Computed values

Crystal	Space group	System	Functional	Result	lab value
Nb4NiSe8	#194	-	DFT (r2SCAN)	density ρ 6.65 g/cm^3; energy relative to competing phases -11 meV atom⁻¹; cohesive energy 4.85 eV/atom; electronic DOS g(EF) 0.32 per eV per atom	-
AgVF6	Ia-3	-	DFT (r2SCAN)	calculated band gap 1.28 eV	-
B5EuGa18N23O	#1	-	DFT (r2SCAN)	elastic shear modulus 105 GPa; elastic modulus 267 GPa	-
Ba2BiInS5	#36	start: r²SCAN	G0W0 from r²SCAN	minimum over k of Ec(k) − Ev(k) in r2SCAN-based G0W0 3.05 eV; difference between the direct and fundamental band gaps (G0W0 from r2SCAN) 0.46 eV	-
Ni7PdSi8(01-1) surface	#2	no spin	DFT (r2SCAN)	E_surf 1.79 J m⁻²	-
Cu4Mg4NiO9	#12	-	hybrid DFT (HSE06)	E_f -1.68 eV/atom	-
B2Fe2Ge(041) surface	#65	-	DFT (r2SCAN)	E_surf 0.76 J m⁻²	-
Pd3Sc4Si	#229	-	DFT (r2SCAN)	net magnetization 0.00 μB/atom	-
O5SSr6	#12	-	hybrid DFT (HSE06)	calculated minimum direct band gap 4.45 eV; calculated energy gap including spin-orbit interaction 4.28 eV	-
Li2NaSb	#225	-	hybrid DFT (HSE06)	net magnetization 0.00 μB/atom	-
C5Hf2Nb4Ti	#164	-	DFT (r2SCAN)	net magnetization 0.00 μB/atom	-
MgO4Sc2	#227	-	hybrid DFT (HSE06)	calculated band gap 5.75 eV	-
HfNiSi	#62	-	DFT (r2SCAN)	E_f -0.91 eV/atom	-
InIrLa	#189	-	DFT (r2SCAN)	energy relative to competing phases 5 meV atom⁻¹	-
Bi3S6Sb	#6	-	r²SCAN+rVV10	E_f -0.39 eV/atom	-
CdTe4Tl2	#82	-	r²SCAN+rVV10	density ρ 6.81 g/cm^3; cohesive energy 2.52 eV/atom	-
BaCdSiSe4	Fdd2	-	hybrid DFT (HSE06)	calculated band gap 3.43 eV	-
La3O24ThW6	#1	no spin	hybrid DFT (HSE06)	calculated band gap 2.21 eV	-
GeS4SeZr2(101) surface	#11	-	DFT (r2SCAN)	E_surf 0.07 J m⁻²	-
Ba2CaTe3	P-3m1	-	r²SCAN+rVV10	K0 35 GPa	-
MgZn3O4	Cm	-	hybrid DFT (HSE06)	calculated minimum direct band gap 3.08 eV	MgZn3O4 (alloy, P63mc): band gap 3.83 eV (film, optical absorption)
α-Mg2O7P2	#14	-	a fit to the RPA's screening (on r²SCAN's bands)	inverse range of the dielectric screening 1.45 Å⁻¹	-
HNa4P4Pd2	#128	-	r²SCAN+rVV10	mean atomic volume 16.0 Å^3/atom	-
Sr2AgAsTe	P63/mmc	(10-12) surface	r²SCAN+rVV10	E_surf 0.87 J m⁻²	-